* BaRaSe$_2$ (Pmmn, no. 59), superlattice, 2/2 stacking: GGA-PBEsol hole mass (harmonic mean over directions) 0.451 m_e, shear modulus (Hill average) 21.42 GPa, Young's modulus (Hill average) 54.27 GPa, Poisson's ratio (Hill average) 0.267, longitudinal speed of sound in a polycrystal 3.382 km/s, transverse speed of sound in a polycrystal 1.907 km/s
* Rh5Au (P4/mmm): r²SCAN density 13.72 g/cm³, mean distance to the nearest neighbour 2.668 Å, lattice constant a 2.717 Å, lattice constant c 11.67 Å, mean distance from the Rh site to its 12 nearest neighbours 2.713 Å
* ordered Mg$_{0.6}$Zn$_{0.4}$Se$_{0.4}$Te$_{0.6}$ (R3m, no. 160), +3% (10$\bar{1}$0) biaxial strain, out-of-plane dimension fixed: GGA-PBEsol lowest optical phonon at the zone centre (negative if imaginary) 28.55 cm⁻¹
* AlPtTa (F$\bar{4}$3m, no. 216), ε_[110] = -1.2%, uniaxial: PBEsol on HSE06 bands + spin-orbit coupling hole mobility at 300 K (mean over directions) 290.7 cm²/(V s), hole mobility at 300 K (along the stress) 306.2 cm²/(V s), hole mobility at 300 K (across the stress, on average) 283.0 cm²/(V s)
* Ni$_3$Sn (P6$_3$/mmc, no. 194), ε_[1$\bar{1}$00] = +1.2%, uniaxial: HSEsol+SOC volume 12.2 Å³/atom; vs measured: unstrained Ni3Sn (P63/mmc): volume = 12.89 Å³/atom (diffraction)
* IrNbSi (F$\bar{4}$3m, no. 216): PET-OMAD-S (machine-learned potential) volume 17.1 Å³/atom; vs measured: IrNbSi (Pnma): volume = 14.76 Å³/atom (diffraction)
* Mg$_2$O$_6$SrTe (R$\bar{3}$, no. 148), external pressure of 5 GPa: LDA volume 12.0 Å³/atom
* Ag$_2$Al$_2$Ga (P$\bar{3}$m1, no. 164): GGA-PBEsol density of states within about 0.2 eV of the Fermi level 0.356 states/eV per atom, Drude plasma energy (mean over directions) 6.826 eV, Drude plasma energy (in the basal plane) 7.146 eV, Drude plasma energy (along c) 6.137 eV, resistivity times mean free path, ρλ (mean over directions) 10.87 10⁻¹⁶ Ω m², resistivity times mean free path, ρλ (in the basal plane) 10.14 10⁻¹⁶ Ω m²
* ordered Zn$_{0.5}$Hg$_{0.5}$S (P3m1, no. 156): GGA-PBEsol (remark: doubtful: the gap is so narrow that the bands may be inverted) mean electron effective mass 0.06 m_e
* ordered Mg$_{0.25}$Cd$_{0.25}$Zn$_{0.5}$Te (P$\bar{4}$2m, no. 111): r²SCAN (remark: doubtful: two programs disagree under PBEsol) long-wavelength refractive index (mean over directions) 2.635
* CMo$_4$N$_2$Si (Pmm2, no. 25): GGA-PBEsol bulk modulus 312 GPa
* lanthanum fluorosulfide (LaSF) (P6$_3$/mmc, no. 194): LDA (VWN) computed smallest direct gap 1.784 eV; vs measured: LaSF (tetragonal, PbFCl type, P4/nmm): optical gap = 3.0 eV (diffuse reflectance)
* AgNi$_3$Ru$_2$ (P4/mmm, no. 123): GGA-PBEsol density of states within about 0.2 eV of the Fermi level 1.351 states/eV per atom
* TaNb2C3 (P-62c): HSE06 volume 12.0 Å³/atom
* GeLaPRu$_2$ (I4mm, no. 107): LDA volume 17.1 Å³/atom
* ordered Sc$_{0.75}$In$_{0.25}$N (P4/mmm, no. 123), ε_[001] = +0.5%, uniaxial: TASK computed band gap 1.19 eV
* Al$_4$CuInO$_8$ (R3m, no. 160), at the lattice parameters of CuAl$_4$GaO$_8$: HSE06 (remark: without LO-TO splitting) highest zone-center phonon frequency 820 cm-1
* CaHN$_2$Sr (P$\bar{1}$, no. 2): GGA-PBEsol density of states within about 0.4 eV of the Fermi level 0.367 states/eV per atom, shear modulus (Hill average) 22.76 GPa, Young's modulus (Hill average) 58.27 GPa, highest zone-centre vibration of the computed cell 1303 cm⁻¹, energy of mixing from Sr2N2H and Ca2N2H in the C2/c structure 9.016 meV/atom, Poisson's ratio (Hill average) 0.280
* ordered LiMgAl$_{0.5}$Ga$_{0.5}$O$_3$ (C2, no. 5): r²SCAN mean electron effective mass 0.40 m_e
* BiO$_5$P (C2/c, no. 15): GGA-PBEsol mean electron effective mass 1.14 m_e
* rhombohedral lanthanum aluminate (R$\bar{3}$c, no. 167), ε_[11$\bar{2}$0] = -1%, uniaxial: PET-MAD-S 1.6 (machine-learned potential) energy relative to the unstrained cell 1.068 meV/atom, uniaxial stress, positive in tension -3.059 GPa
* Ca$_2$Zn (I4/mcm, no. 140): r²SCAN (remark: doubtful: the k-mesh, or the interpolation on it, may be too coarse) lattice constant a 7.470 Å, lattice constant c 6.668 Å
* CaNb$_2$O$_5$ (Pmmn, no. 59): r²SCAN formation energy -2.84 eV/atom
* Cu$_2$GeMgSe$_4$ (I$\bar{4}$, no. 82): r²SCAN lowest optical phonon at the zone centre (negative if imaginary) 60.18 cm⁻¹